compound  symmetry  system  observed  method  result
ordered Ba0.5Sr0.5TiO3  #38  -  Ba0.5Sr0.5TiO3 (alloy, Pm-3m): optical gap = 3.2 eV (film, spin-coated at 8000 rpm on Si(100), annealed 850 C, reflectance Tauc plot)  r2SCAN  calculated largest energy gap near the Fermi level 2.573 eV; calculated HOMO-LUMO energy gap ΔE_HL 2.573 eV
InAl5N6  Cm  -  -  PBEsol  calculated largest energy gap near the Fermi level 2.587 eV; calculated HOMO-LUMO energy gap ΔE_HL 2.587 eV
Sb2WO6  #2  nitrogen incorporated on the oxygen sublattice (N_{O}) (site 12 of 12), 1 in 24  Sb2WO6 (P-1): band gap = 2.42 eV (nanostructure, UV-vis absorption edge of a suspension)  PBEsol  calculated largest energy gap near the Fermi level 0.985 eV; calculated HOMO-LUMO energy gap ΔE_HL 0.000 eV
WS2  -  2D form  -  HSE06  calculated largest energy gap near the Fermi level 2.559 eV; calculated HOMO-LUMO energy gap ΔE_HL 2.559 eV
ordered Mg0.5Zn0.5O  #156  neutral zinc monovacancy (V_{Zn}), under +2% of biaxial strain in the (0001) plane, 36-atom cell  Mg0.5Zn0.5O (alloy): band gap = 4.5 eV (film)  HSE06+D3(BJ)-ATM  calculated largest energy gap near the Fermi level 2.916 eV; calculated HOMO-LUMO energy gap ΔE_HL 0.000 eV; total spin magnetic moment of the cell 2 μB; max. atomic spin moment m_s 0.336 μB
WSSe  #6  neutral sulfur monovacancy (V_{S}) (site 4 of 4), 24-atom cell  WSSe (P3m1): optical gap = 1.84 eV (film, 1 layer, photoluminescence band centre)  GFN1-xTB (tight binding)  calculated largest energy gap near the Fermi level 0.293 eV; calculated HOMO-LUMO energy gap ΔE_HL 0.293 eV
ordered MoS0.75Se0.75Te0.5  #6  -  -  HSE06  calculated largest energy gap near the Fermi level 1.028 eV; calculated HOMO-LUMO energy gap ΔE_HL 1.028 eV
Cd2ZnS3  Cmc21  neutral Cd-on-Zn antisite, 24-atom cell  -  HSE06@PBE  calculated largest energy gap near the Fermi level 2.228 eV; calculated HOMO-LUMO energy gap ΔE_HL 2.228 eV
ordered Al0.5Ga1.5O3  #146  -  Al0.5Ga1.5O3 (alloy, monoclinic beta, C2/m): band gap = 5.15 eV (film, XPS energy loss onset)  BLYP  calculated largest energy gap near the Fermi level 3.504 eV; calculated HOMO-LUMO energy gap ΔE_HL 3.504 eV
ordered YTa0.5Nb0.5O4  #5  neutral yttrium monovacancy (V_{Y}) (site 1 of 2), 24-atom cell  -  RPBE  calculated largest energy gap near the Fermi level 3.078 eV; calculated HOMO-LUMO energy gap ΔE_HL 0.017 eV
beta-Ge3N4  -  neutral nitrogen monovacancy (V_{N}) (site 2 of 2), 28-atom cell  -  PBE  calculated largest energy gap near the Fermi level 0.378 eV; calculated HOMO-LUMO energy gap ΔE_HL 0.000 eV
InGa5P6  #1  arsenic incorporated on the phosphorus sublattice (As_{P}) (site 5 of 6), 1 in 12  -  r2SCAN+D4  calculated largest energy gap near the Fermi level 1.683 eV; calculated HOMO-LUMO energy gap ΔE_HL 1.683 eV
HfAsI  #156  neutral iodine monovacancy (V_{I}), under -1% of biaxial strain in the (0001) plane (on the ordered crystal's own axes), 27-atom cell  -  HSE06  calculated largest energy gap near the Fermi level 0.712 eV; calculated HOMO-LUMO energy gap ΔE_HL 0.421 eV; max. atomic spin moment m_s 0.108 μB
CaZnF4  I41/a  neutral Ca vacancy, 24-atom cell  -  PBEsol  calculated largest energy gap near the Fermi level 5.062 eV; calculated HOMO-LUMO energy gap ΔE_HL 0.054 eV
ordered Hf0.5Zr0.5SiO4  #82  neutral silicon monovacancy (V_{Si}) (site 1 of 2), 24-atom cell  -  HSE06  calculated largest energy gap near the Fermi level 3.217 eV; calculated HOMO-LUMO energy gap ΔE_HL 2.585 eV; total spin magnetic moment of the cell 4 μB; max. atomic spin moment m_s 0.694 μB
CSi5N8  #82  neutral silicon-on-carbon antisite defect (Si_{C}), 56-atom cell  -  r2SCAN  calculated largest energy gap near the Fermi level 3.082 eV; calculated HOMO-LUMO energy gap ΔE_HL 3.082 eV